Rb₂PtC₂ [P3̄m1] by PET-OMAD-S (machine-learned potential) → arithmetic mean of the Voigt and Reuss shear moduli 17.57 GPa, Young's modulus E in the Hill approximation 46.02 GPa, elastic modulus C11 39.05 GPa, elastic modulus C12 19.61 GPa, elastic modulus C13 9.42 GPa, elastic modulus C33 316.9 GPa
strontiofluorite (SrF₂) by DFT (PBEsol) → V/N 16.0 Å³ per atom; vs measured: volume 16.26 Å³/atom (diffraction)
shandite-type Ni3Sn2S2 [R-3m] by hybrid DFT (HSE06) → calculated VBM–CBM gap 0.00 eV; vs measured: band gap 0 eV (metallic, no gap)
galena (PbS) [Fm3̄m] by DFT (LDA) → V/N 24.9 Å³ per atom; vs measured: volume 26.15 Å³/atom (diffraction)
IrCuAl [F4̄3m] by rev-vdW-DF2 → V/N 15.4 Å³ per atom
CsAu3Se2 [P-3m1] by DFT (r2SCAN) → V/N 31.5 Å³ per atom; vs measured: volume 29.64 Å³/atom (diffraction)
GaBAs₂ [R3m] by PBE0 → calculated smallest direct gap 1.773 eV
GaCuS₂ [P3m1] by DFT (LDA) → V/N 16.3 Å³ per atom; vs measured: GaCuS2 (I-42d): volume 18.72 Å³/atom (diffraction)
Heusler ScCu₂In by DFT (PBEsol) → D_calc 7.542 g/cm³, mean nearest-neighbour distance 2.737 Å, cell length a 6.322 Å, average of the 8 shortest interatomic distances from the Sc site 2.737 Å; vs measured: a = 6.362 Å (MnCu2Al type)
TiSi₂C₃ [P3m1], -1.5% biaxial strain parallel to (0001) by PET-OMat-S (machine-learned potential) → V/N 11.2 Å³ per atom
TiSiSe [P4/nmm], on the lattice of HfSiSe by DFT (PBEsol) → calculated VBM–CBM gap 0.00 eV
zinc-blende AlAs, +1.6% biaxial strain parallel to (111) by PET-MAD-S 1.6 (machine-learned potential) → strain energy 5.677 meV/atom, mean in-plane stress σ∥ (positive = tensile) 2.398 GPa
B19 WIr [Pmma], -0.75% biaxial strain in the (001) plane by PET-OMat-S (machine-learned potential) → strain energy 3.446 meV/atom, mean in-plane stress σ∥ (positive = tensile) -4.958 GPa
Li₂CuAs [P6₃/mmc] by DFT (PBEsol) → D_calc 4.339 g/cm³, mean nearest-neighbour distance 2.493 Å, cell length a 4.130 Å, unit-cell edge length c 7.893 Å, average of the 11 shortest interatomic distances from the As site 2.613 Å
NaSbF₆ [Fm3̄m], +1.5% strain applied along the [111] axis by TPSS → strain energy 0.013 meV/atom, axial stress under uniaxial loading (tensile positive) 0.194 GPa
CoCuIn₂ [Fm3̄m] by DFT (PBEsol) → mean density of states in a window of roughly ±0.2 eV centred on EF 0.589 states/eV per atom, Fermi velocity averaged over the Fermi surface 5.457 10⁵ m/s, arithmetic mean of the Voigt and Reuss shear moduli 37.52 GPa, Young's modulus E in the Hill approximation 102.5 GPa, elastic modulus C11 149.0 GPa, elastic modulus C12 116.3 GPa
fcc Ca [Fm-3m] by DFT (PBEsol) (remark: doubtful) → electron-phonon coupling constant λ 0.144
AuCu3-type YIn3 [Pm-3m] by DFT (r2SCAN) → mean density of states in a window of roughly ±0.2 eV centred on EF 0.421 states/eV per atom, Fermi velocity averaged over the Fermi surface 7.553 10⁵ m/s, orientationally averaged unscreened plasma frequency 6.543 eV, directionally averaged resistivity–mean free path product 10.94 10⁻¹⁶ Ω m²
In [I4/mmm], at 2 GPa by PET-OMAD-S (machine-learned potential) → elastic modulus C44 13.45 GPa, ν_VRH 0.442, isotropic aggregate VP 2.807 km/s, aggregate shear-wave velocity VS 0.908 km/s, Debye temperature (elastic) 106.0 K; vs measured: In (A6 (tetragonal), I4/mmm) at ambient pressure: transverse speed of sound 710 m/s; In (I4/mmm) at ambient pressure: C44 6.51 GPa (single crystal, 300 K), Poisson's ratio 0.4498 (293 K), longitudinal speed of sound 2.56 km/s (polycrystal, 293 K); In (tetragonal, I4/mmm) at ambient pressure: Debye temperature 109 K
NbP [P6̄m2] by PET-OMAD-S (machine-learned potential) → V/N 15.5 Å³ per atom
W2RhAl5 [P4/mmm] by DFT (PBEsol) → lowest ω_opt(Γ) (< 0 if imaginary) 82.29 cm-1, ρph(300 K) in the ab plane 55.39 μΩ-cm, ρph(300 K) along c 75.62 μΩ-cm, electron-phonon coupling constant λ 0.625, electron mean free path (EMFP) at 300 K 2.905 nm
cubic CaF₂, +1.5% biaxial strain parallel to (001) by DFT (PBE) → calculated VBM–CBM gap 7.19 eV; vs measured: unstrained CaF2 (Fm-3m): band gap 12.0 eV (approximate value)
InAl₂BN₄ [P4̄2m], -1% strain applied along the [001] axis by DFT (PBEsol) → isotropic aggregate VP 8.769 km/s, aggregate shear-wave velocity VS 4.950 km/s, Debye temperature (elastic) 756.6 K
BaS₃ [P4̄2₁m] by PET-OMAD-S (machine-learned potential) → elastic modulus C44 26.42 GPa, ν_VRH 0.253, isotropic aggregate VP 4.201 km/s, aggregate shear-wave velocity VS 2.417 km/s, Debye temperature (elastic) 277.7 K